Calculated properties

Al₄Rh₂MoNb (space group P4̄m2) | PET-OMat-S (machine-learned potential) (remark: without LO-TO splitting) | highest zone-center phonon frequency: 375 cm-1
Ba₂TlNaBr₆ (space group R3) | r²SCAN (remark: without LO-TO splitting) | highest zone-center phonon frequency: 132 cm-1
Al₃Ru₄Ti (space group I4/mmm) | HSEsol (remark: without LO-TO splitting) | highest zone-center phonon frequency: 373 cm-1
SbPO₂F₆ (space group P1̄) | SevenNet-l3i5+D3(BJ) (machine-learned potential) (remark: without LO-TO splitting) | highest zone-center phonon frequency: 1140 cm-1
Pd₂ScAl₂ (space group C2/m) | PET-MAD-S 1.6 (machine-learned potential) (remark: without LO-TO splitting) | highest zone-center phonon frequency: 350 cm-1
scandium niobate (space group C2/m), +2.4% biaxial strain parallel to (001) | HSE06 (remark: without LO-TO splitting) | highest zone-center phonon frequency: 878 cm-1
Ga₂Sr₃Se₆ (space group I4/mmm) | r²SCAN (remark: without LO-TO splitting) | highest zone-center phonon frequency: 286 cm-1
TaNb (space group Fd-3m) | PBEsol (remark: without LO-TO splitting) | highest zone-center phonon frequency: 206 cm-1
Cd₂CaCs₂S₄ (space group C2/m), +2.4% [100] uniaxial strain, lateral dimensions fixed | r²SCAN (remark: without LO-TO splitting) | highest zone-center phonon frequency: 289 cm-1
Be₂FrBO₃F₂ (space group R32) | r²SCAN (remark: without LO-TO splitting) | highest zone-center phonon frequency: 1295 cm-1
Sn₂V₂Y (space group I4/mmm) | HSE06 (remark: without LO-TO splitting) | highest zone-center phonon frequency: 285 cm-1
β-indium monoselenide, +1% strain applied along the [112̄0] axis | LDA (remark: without LO-TO splitting) | highest zone-center phonon frequency: 230 cm-1; vs measured: unstrained InSe (P63/mmc): highest zone-centre phonon = 227 cm⁻¹ (micro-Raman at room temperature)
Cl (space group R-3m) | HSE06+D3 (remark: without LO-TO splitting) | highest zone-center phonon frequency: 572 cm-1; vs measured: Cl (Cmce): highest zone-centre phonon = 539 cm⁻¹ (Raman spectroscopy)
AgRbCsSb (space group Ama2) | r²SCAN (remark: without LO-TO splitting) | highest zone-center phonon frequency: 186 cm-1
zinc hexafluorozirconate (space group R3̄) | SevenNet-l3i5 (machine-learned potential) (remark: doubtful; without LO-TO splitting) | highest zone-center phonon frequency: 638 cm-1
bismuth sulfide bromide (space group P2₁/m), +0.8% biaxial strain parallel to (100) | r2SCAN+D3(BJ) (remark: without LO-TO splitting) | highest zone-center phonon frequency: 271 cm-1; vs measured: unstrained BiSBr (Pnma): highest zone-centre phonon = 286.7 cm⁻¹ (Raman spectroscopy)
Bi₃SbO₂Te₄ (space group Cm), keeping the Bi₃SbO₂Se₄ lattice | r²SCAN (remark: without LO-TO splitting) | highest zone-center phonon frequency: 511 cm-1
Al₂InScN₄ (space group P4̄m2), under an applied pressure of 2.5 GPa | SevenNet-0 (machine-learned potential) (remark: without LO-TO splitting) | highest zone-center phonon frequency: 714 cm-1
NbHfLaO₆ (space group P3̄1c) | r2SCAN+D3(BJ)-ATM (remark: without LO-TO splitting) | highest zone-center phonon frequency: 723 cm-1
TaMoC₂ (space group P3m1) | PBEsol (remark: without LO-TO splitting) | highest zone-center phonon frequency: 697 cm-1
YSbO2S (space group P3m1) | PBEsol (remark: without LO-TO splitting) | highest zone-center phonon frequency: 432 cm-1
AlBr₂I (space group P1̄) | HSE06+D3 (remark: without LO-TO splitting) | highest zone-center phonon frequency: 457 cm-1
alpha-Bi₂SeO₅, +1.6% [001] uniaxial strain, lateral dimensions fixed | rVV10 (remark: without LO-TO splitting) | highest zone-center phonon frequency: 740 cm-1
cubic zirconium monocarbide, +2% strain applied along the [111] axis | rev-vdW-DF2 (remark: without LO-TO splitting) | highest zone-center phonon frequency: 431 cm-1; vs measured: unstrained ZrC (Fm-3m): zone-centre TO phonon = 13 THz (zone-centre optical mode, TO and LO not distinguished)